1. MgAu5Ag2 (I4/mmm), +1.5% biaxial strain in the (100) plane: r2SCAN density of states within about 0.2 eV of the Fermi level 0.267 states/eV per atom, energy relative to the unstrained cell 2.172 meV/atom, mean in-plane stress, positive in tension 1.542 GPa
2. rhombohedral Nb<sub>2</sub>NiAl<sub>3</sub> (R-3m): LDA density of states within about 0.2 eV of the Fermi level 0.617 states/eV per atom, shear modulus (Hill average) 117.0 GPa, Young's modulus (Hill average) 288.1 GPa, elastic constant C11 334.2 GPa, elastic constant C12 79.49 GPa, elastic constant C13 112.8 GPa
3. cubic Hf<sub>2</sub>Co<sub>6</sub>B (Fm-3m): SCAN density of states within about 0.2 eV of the Fermi level 0.270 states/eV per atom, spin polarisation near the Fermi level -87.13 %, largest spin moment on one atom 0.676 μB
4. rhombohedral MnPd<sub>2</sub>Al<sub>4</sub> (R-3m), keeping the MnNi<sub>2</sub>Al<sub>4</sub> lattice: PBEsol density of states within about 0.2 eV of the Fermi level 0.600 states/eV per atom, spin polarisation near the Fermi level -62.08 %, largest spin moment on one atom 1.441 μB, magnetocrystalline anisotropy (positive for an easy axis) -0.014 meV/atom, magnetocrystalline anisotropy per volume (positive for an easy axis) -0.165 MJ/m³, orbital moment of the most magnetic element 0.055 μB
5. Fe3Sn (P63/mmc), -0.5% biaxial strain in the (10-10) plane: PBEsol density of states within about 0.2 eV of the Fermi level 0.667 states/eV per atom, spin polarisation near the Fermi level -8.00 %, largest spin moment on one atom 2.235 μB, energy relative to the unstrained cell 0.584 meV/atom, mean in-plane stress, positive in tension -1.359 GPa; vs experiment: unstrained Fe3Sn (P63/mmc): ordered moment 2.27 μB (single crystal, for Fe, 2 K, SQUID saturation magnetisation per Fe)
6. face-centered cubic Ni, ε<sub>biax</sub> = +0.5% in the (110) plane: LDA (VWN) density of states within about 0.2 eV of the Fermi level 1.731 states/eV per atom, mean Fermi velocity 2.761 10⁵ m/s, spin polarisation near the Fermi level -79.56 %, largest spin moment on one atom 0.612 μB; vs experiment: unstrained Ni (Fm-3m): ordered moment 0.62 μB (for Ni, neutron scattering)
7. rhombohedral Sc<sub>4</sub>Ag<sub>2</sub>ZnAl (R-3m): optB86b-vdW density of states within about 0.2 eV of the Fermi level 0.954 states/eV per atom
8. cubic TaPt (Pm-3m): PBEsol density of states within about 0.2 eV of the Fermi level 1.335 states/eV per atom, mean Fermi velocity 4.567 10⁵ m/s